Computed values

MnGa2Se4 (space group I-4, no. 82), (001) biaxial strain, ε = -3.6% by PBEsol => volume 23 Å3/atom; vs experiment: unstrained MnGa2Se4 (I-4): volume 24.76 Å³/atom (diffraction)